Computed values

Bi1 Sc1 Te3 [P2/m, No. 10]
functional: rev-vdW-DF2
ΔH_f: -0.69 eV atom⁻¹

sodium diuranate (Na2U2O7) [C2/m, No. 12]
functional: DFT-r2SCAN
ΔH_f: -3.02 eV atom⁻¹
observed: Na2U2O7 (phase not stated): formation enthalpy -3203.8 kJ/mol (powder, 298.15 K, solution calorimetry)

ScTi63 [Fmm2]
functional: DFT-r2SCAN
ΔH_f: 0.02 eV atom⁻¹

Ca2 In2 S5 [P-3m1, No. 164]
functional: r²SCAN+rVV10
ΔH_f: -1.49 eV atom⁻¹

Ag2 Br6 Ru1 [R-3, No. 148]
functional: r²SCAN+rVV10
ΔH_f: -0.40 eV atom⁻¹

Hg1 Mg3 O4 [Pm-3m, No. 221]
functional: DFT-r2SCAN
ΔH_f: -2.06 eV atom⁻¹

La1 Pd1 Sn1 [P6_3/mmc, No. 194]
functional: DFT-r2SCAN
ΔH_f: -0.92 eV atom⁻¹

Zn(NH3)CO3 [Pna2_1, No. 33]
functional: r²SCAN+rVV10
ΔH_f: -1.08 eV atom⁻¹

O1 Y8 [P-3m1, No. 164], NSP calculation
functional: DFT-r2SCAN
ΔH_f: -0.64 eV atom⁻¹

Pb2Mn3O8 [C2/m]
functional: r²SCAN+U+rVV10
ΔH_f: -1.72 eV atom⁻¹

BaSr23Sn4O32 [Cmmm]
functional: r²SCANh
ΔH_f: -2.77 eV atom⁻¹

nickel monoboride (NiB) [Cmcm, No. 63]
functional: r²SCAN+rVV10
ΔH_f: -0.26 eV atom⁻¹
observed: formation enthalpy -46 kJ/mol (quoted from thermochemical reference data)

Os1 Si1 Ti1 [Ima2, No. 46]
functional: DFT-r2SCAN
ΔH_f: -0.84 eV atom⁻¹

N2 Nb1 Sc1 [P6_3/mmc, No. 194]
functional: r²SCANh
ΔH_f: -1.91 eV atom⁻¹

Ba1 Ga1 Pd2 [Pmmn, No. 59]
functional: DFT-r2SCAN
ΔH_f: -0.73 eV atom⁻¹

LiGe2N3 [Imm2]
functional: DFT-HSE06
ΔH_f: -0.34 eV atom⁻¹

Ni5Si [Cmmm]
functional: DFT-r2SCAN
ΔH_f: -0.26 eV atom⁻¹

ThPd2Zn9 [I41/amd]
functional: DFT-r2SCAN
ΔH_f: -0.39 eV atom⁻¹

Br6 Sn2 Sr1 [C2/m, No. 12]
functional: rev-vdW-DF2
ΔH_f: -1.25 eV atom⁻¹

S1 Si1 Te1 [C2/m, No. 12]
functional: DFT-r2SCAN
ΔH_f: -0.40 eV atom⁻¹

Cd8 Hf1 Hg3 Se12 [P1, No. 1]
functional: r²SCAN+rVV10
ΔH_f: -0.60 eV atom⁻¹

celestine (SrSO4) [Pnma]
functional: DFT-r2SCAN
ΔH_f: -2.42 eV atom⁻¹
observed: formation enthalpy -1444 kJ/mol (celestine, 298 K)

Ba6NpO8 [Fm-3m]
functional: DFT-r2SCAN
ΔH_f: -2.96 eV atom⁻¹

BaSr4O5 [C2/m]
functional: r²SCAN+U
ΔH_f: -2.99 eV atom⁻¹

CuTi15S32 [Cm]
functional: DFT-r2SCAN
ΔH_f: -1.36 eV atom⁻¹

Ni1 Y2 Zn1 [P2_1/m, No. 11]
functional: DFT-r2SCAN
ΔH_f: -0.35 eV atom⁻¹

Zn3BeS4 [I-42m]
functional: DFT-HSE06
ΔH_f: -1.01 eV atom⁻¹

Bi1 Sb3 Se6 [R3m, No. 160]
functional: DFT-r2SCAN
ΔH_f: -0.30 eV atom⁻¹

Mg12HgZn23O36 [Cm]
functional: r²SCANh
ΔH_f: -2.01 eV atom⁻¹

In1 Sc3 [Pm-3m, No. 221]
functional: DFT-r2SCAN
ΔH_f: -0.36 eV atom⁻¹

Mo3 W13 [Amm2, No. 38]
functional: DFT-r2SCAN
ΔH_f: 0.00 eV atom⁻¹

Al12 La1 O19 [P6_3mc, No. 186]
functional: DFT-r2SCAN
ΔH_f: -3.26 eV atom⁻¹